DFT results

Compound & Symmetry & System & Method & Calculated smallest direct gap [eV] & expt. \\
\hline
Pb3SnO6 & R-3 & +1% uniaxial strain along [11-20] & r2SCAN+rVV10 & 1.849 & - \\
cubic MoO$_4$Sn & P2$_1$3 & (001) biaxial strain, ε = +1.5% & DD-RSH-CAM & 4.898 & - \\
MgHfN2 & R-3m & - & HSE06 & 3.497 & - \\
Mg3CdO4 & Cmmm & at 15 GPa & HSE06 & 4.648 & - \\
Al2BAs3 & P3m1 & at 1.5 GPa & PBEsol & 0.433 & - \\
InPCl6 & P312 & - & BEEF-vdW & 2.865 & - \\
rhombohedral CuScTe$_2$ & R3m & - & evGW@r2SCAN & 1.853 & - \\
hexagonal LiO & P63/mmc & +1.5% shear strain between [0001] and [11-20] & LDA & 2.086 & unstrained LiO (P63/mmc): optical gap = 3.0 eV (powder, 295 K, UV/Vis diffuse reflectance) \\
monoclinic ordered Sb$_2$Se$_{1.5}$Te$_{1.5}$ & Cm & - & HSE06+D3 & 0.345 & - \\
rhombohedral ordered Ga$_{0.75}$Al$_{0.25}$P & R3m & -2.4% uniaxial deformation along [0001] & HSEsol & 2.198 & - \\
orthorhombic AgCaSe$_3$Y & Cmcm & at the lattice parameters of SrYAgSe$_3$ & HISS+SOC & 2.680 & - \\
CaHSCl & P63mc & - & LDA & 3.764 & - \\
cubic lead(II) metasilicate & Pm$\bar{3}$m & (001) biaxial strain, ε = -1.5% & rMS-RPBEl & 3.134 & - \\
Sc3AlN4 & Pm-3m & -1.5% uniaxial strain along [001] & r2SCAN+rVV10 & 0.692 & - \\
triclinic AlSeTe & P1 & - & HSE06 & 1.598 & - \\
tetragonal ordered Cd$_{0.25}$Zn$_{0.75}$O & P$\bar{4}$m2 & +1% uniaxial deformation along [001] & r2SCANh & 1.480 & Cd0.25Zn0.75O (alloy, P63mc): band gap = 2.46 eV (film, near-band-edge luminescence) \\